Calculated properties

KNa5NiO4 in Cc by PBE+U → volume per atom 14.5 Å3/atom
Sc5InN6 in P2/m by DFT-PBE → volume per atom 11.8 Å3/atom
Na2SiO3 in Cmc21, +2% biaxial strain in the (010) plane by WC → volume per atom 13.2 Å3/atom [experimental value: unstrained Na2SiO3 (Cmc21): volume = 12.58 Å³/atom (diffraction)]
InAl2GaPAs3 in Pm, +1% biaxial strain in the (001) plane by PET-OMAD-S+D3(BJ) (machine-learned potential) → volume per atom 23.0 Å3/atom
Sb in Pm-3m by LDA+SOC → volume per atom 28.3 Å3/atom [experimental value: volume = 31.55 Å³/atom (diffraction)]
ZnS in P6222 by PET-MAD-S 1.6+D3(BJ) (machine-learned potential) → volume per atom 17.4 Å3/atom [experimental value: ZnS (4-layer polytype, P63mc): volume = 19.81 Å³/atom (diffraction)]
rock-salt AlAs in Fm-3m by rSCAN → volume per atom 18.2 Å3/atom [experimental value: AlAs (F-43m): volume = 22.67 Å³/atom (diffraction)]
GeO8Si2Sn in C2, uniaxial [100] strain of +1% by SevenNet-l3i5 (machine-learned potential) → volume per atom 16.4 Å3/atom
HfO3Sn in R-3, -4.5% (0001) biaxial strain by DFT (LDA) → volume per atom 15.5 Å3/atom
dolomite-type B2CaO6Sn, 12 GPa by DFT-PBEsol → volume per atom 10.1 Å3/atom [experimental value: B2CaO6Sn (R-3) at ambient pressure: volume = 10.96 Å³/atom (diffraction)]
BN in F-43m, at 6 GPa by GFN1-xTB (tight binding) → volume per atom 5.8 Å3/atom [experimental value: BN (F-43m) at ambient pressure: volume = 5.91 Å³/atom (diffraction)]
anti-CdCl2-type cesium monoxide, 0.5 GPa by PBE+D3 → volume per atom 33.5 Å3/atom [experimental value: Cs2O (R-3m) at ambient pressure: volume = 33.10 Å³/atom (diffraction)]
strontium titanium oxide in P4/mbm, +0.8% (110) biaxial strain by rigid-ion Morse (force field) → volume per atom 12.2 Å3/atom [experimental value: unstrained SrTiO3 (Pm-3m): volume = 11.91 Å³/atom (diffraction)]
NbO4V in Cmmm by DFT-PBE → volume per atom 11.2 Å3/atom
Ge2Si6TaW3 in Cm by PET-MAD-S 1.6 (machine-learned potential) → volume per atom 14.0 Å3/atom
lead zirconate titanate 50/50 in Amm2 by SevenNet-l3i5 (machine-learned potential) → volume per atom 14.5 Å3/atom
AlInO4Zn in Imma by PET-OMAD-S (machine-learned potential) → volume per atom 11.1 Å3/atom
K2NiF4-type distrontium stannate in I4/mmm, +1.2% (100) biaxial strain by SevenNet-0 (machine-learned potential) → volume per atom 15.7 Å3/atom
CoMo2 in Fm-3m, 4 GPa by PET-OMAD-S (machine-learned potential) → volume per atom 15.0 Å3/atom
FeMnNi in I4mm, uniaxial [001] strain of +0.75% by MEAM (force field) (remark: not the ground state) → volume per atom 11.8 Å3/atom
Bi2Sr2Zn in Ibam, uniaxial [001] strain of +2.4% by DFT-r2SCAN → volume per atom 34.2 Å3/atom
BFeNb in P-62m by DFT-PBEsol → volume per atom 10.7 Å3/atom [experimental value: volume = 11.22 Å³/atom (diffraction)]
Sn5Ge3 in Cm by DFT-PBEsol → volume per atom 30.0 Å3/atom
BrNNaTi in R3m, +1.5% (0001) biaxial strain by MACE-MPA-0 (machine-learned potential) → volume per atom 17.0 Å3/atom
ordered Zr0.5Ti0.5Cu in Amm2 by DFT-PBEsol → volume per atom 15.6 Å3/atom
LiMg in R-3m by DFT-PBE → volume per atom 21.1 Å3/atom
C3N3Nb2Ti4 in Pm, +1.6% (001) biaxial strain by SevenNet-l3i5 (machine-learned potential) → volume per atom 10.6 Å3/atom
Cu3Pd3Sn2 in R-3m, 4 GPa by DFT-r2SCAN → volume per atom 14.7 Å3/atom
ordered Cs0.5Rb0.5Cl in P-3m1, +1% (0001) biaxial strain by vdW-DF-cx → volume per atom 38.5 Å3/atom
ordered In0.5Al0.5N in Pna21 by DFT-r2SCAN → volume per atom 12.7 Å3/atom
lead zirconium oxide in Amm2, uniaxial [100] strain of -2.4% by DFT-PBE → volume per atom 14.8 Å3/atom [experimental value: unstrained PbZrO3 (Amm2): volume = 14.36 Å³/atom (diffraction)]
BaAl2ZrO6 in P4/mmm by DFT-PBE → volume per atom 10.8 Å3/atom